Simulation summary

With revPBE+D3, we obtain for AuCl<sub>2</sub>Li (R-3m) (at 9 GPa) a V/N of 16.5 Å3/atom.

With PET-OMat-S (machine-learned potential), we obtain for Co<sub>7</sub>Ta (P4/mmm) a bulk modulus B of 190 GPa.

Calculations on Hf3ZrO8 (Cmmm) (at 7.5 GPa) with r2SCAN meta-GGA yield a calculated E<sub>g</sub> of 4.07 eV.

With GGA-PBE, we obtain for BiRuO3 (R3c) a ΔE<sub>f</sub> of -0.90 eV per atom.

Experimentally, InP (F-43m) has a volume of 25.27 Å³/atom (diffraction). Calculations on InP (R-3m) with GFN1-xTB (tight binding) yield a V/N of 27.7 Å3/atom.

Calculations on As<sub>2</sub>LaRu<sub>3</sub> (P6/mmm) (-0.8% biaxial strain in the (0001) plane) with MACE-MPA-0 (machine-learned potential) yield an elastic strain energy of 1.855 meV atom⁻¹ and an average in-plane stress (tensile positive) of -2.112 GPa.

With PBE+D3(BJ), we obtain for HfZrSnSe6 (P3m1) (+2% biaxial strain in the (0001) plane) a V/N of 25.5 Å3/atom.

Calculations on As<sub>3</sub>Ga<sub>4</sub>P (R3m) with GFN1-xTB (tight binding) yield a V/N of 23.6 Å3/atom.

With GGA-PBE, we obtain for ClNiPZn (I-4m2) (at 1.5 GPa) a V/N of 16.8 Å3/atom.

With GGA-PBEsol, we obtain for RuCuAl (P3m1) (at 9 GPa) (remark: without LO-TO splitting) a highest optical phonon frequency at Γ of 378 cm^-1.

Calculations on Li<sub>2</sub>O<sub>6</sub>TiW (R3) with vdW-DF-cx yield a ΔE<sub>f</sub> of -2.69 eV per atom.

Calculations on Ge<sub>3</sub>N<sub>4</sub> (I-43d) (-1.2% uniaxial strain along [110]) with GGA-PBEsol yield a V/N of 11.2 Å3/atom.

Calculations on N<sub>2</sub>TiZr (P-6m2) (on the lattice of HfZrN2) with GGA-PBEsol yield a mean nearest-neighbour (NN) spacing of 2.248 Å and a ⟨d⟩ from the Ti site to its 6 NNs of 2.232 Å.

Experiment gives InN (P63mc) a volume of 15.39 Å³/atom (diffraction). With r2SCAN meta-GGA, we obtain for rock-salt InN (Fm-3m) a V/N of 12.7 Å3/atom.

With GFN1-xTB (tight binding), we obtain for Ge3Si (P3m1) (-2.4% uniaxial strain along [1-100]) a V/N of 23.5 Å3/atom.

Calculations on a 2D sheet of Cr<sub>3</sub>Te<sub>4</sub> with DFT-LDA yield a net magnetization of 1.43 Bohr magnetons per atom.